When Au2InBi in P4/mmm (uniaxially strained by -0.75% along [100]) is calculated with hybrid DFT (HSE06), the theoretical Eg is 0.0 eV.
When C18H16N2O4 in P-1 (-3% biaxial strain in the (100) plane, other dimensions held) is calculated with HSE06+D3 (remark: doubtful), the CBM effective mass is 3.05 m_0.
We ran hybrid DFT (HSE06) on TiPt3Au2 in Cmmm and found that its average volume per atom is 16 Å³ per atom.
We ran DFT (r2SCAN) on Y2Mn2Ga2Si in C2/m and found that its theoretical Eg is 0.0 eV.
When CuGa2PSe2 in I-4m2 is calculated with hybrid DFT (HSE06), the onset of the high-absorption region (α ≥ 10/μm) is 2.465 eV, the reflectance at 589 nm is 27.33 %, the refractive index at 589 nm is 3.173, the extinction coefficient k at 589 nm is 0.223, the refractive index at 193 nm is 2.694 and the extinction coefficient k at 193 nm is 2.291.
When C4H8N2O3 (P21) at ambient pressure is measured, the optical gap is 4.95 eV (powder, 300 K, optical absorption onset). When C4H8N2O3 in P21 (at 3 GPa) is calculated with rVV10, the theoretical Eg is 4.2 eV.
We ran PET-OMAD-S (machine-learned potential) on ZrNbW in Imma and found that its Hill-averaged shear modulus GH is 41.38 GPa, its Young's modulus E in the Hill approximation is 114.6 GPa, its VRH Poisson's ratio is 0.385, its polycrystalline longitudinal elastic wave velocity vl is 4.517 km/s, its polycrystalline shear wave velocity is 1.957 km/s and its Debye temperature from elastic constants is 247.3 K.
We ran DFT (PBEsol) on Ru6Cd5P in Immm (pressure: 20 GPa) and found that its average volume per atom is 14 Å³ per atom.
When ScBiGa2O6 in P-3 is calculated with mBEEF, the CBM effective mass is 0.99 m_0.
We ran DFT (PBEsol) on PbHg2ZnTe4 in I-4 and found that its crystal density is 6.924 g/cm³, its avg. NN distance rNN is 2.753 Å, its cell length a is 6.541 Å, its unit-cell parameter c is 13.27 Å and its mean distance between the lead site and the 4 closest atoms is 3.090 Å.
We ran DFT (r2SCAN) on Cu3RuF7 in Cm and found that its net spin moment is 0.2 Bohr magnetons per atom.
When Y2ZrIr3 in P4/mmm is calculated with DFT-LDA, the average DOS within approximately ±0.2 eV of the Fermi level is 0.514 states/eV per atom.
When cesium hexachloroniobate(V) in F-43m is calculated with PET-OMat-S (machine-learned potential), the incompressibility is 4 GPa.
When SrScS2 in P4/mmm is calculated with MVS, the average DOS within approximately ±0.4 eV of the Fermi level is 0.462 states/eV per atom.
When rubidium niobate in R3m is calculated with DFT (PBEsol) (remark: doubtful: the cell is unstable against strain in DFT), the incompressibility is 106 GPa.
When NiMoF6 in R-3 is calculated with DFT (r2SCAN), the Hill-averaged shear modulus GH is 29.48 GPa, the Young's modulus E in the Hill approximation is 69.22 GPa, the stiffness matrix element C11 is 62.27 GPa, the stiffness matrix element C12 is 0.15 GPa and the stiffness matrix element C13 is 32.83 GPa.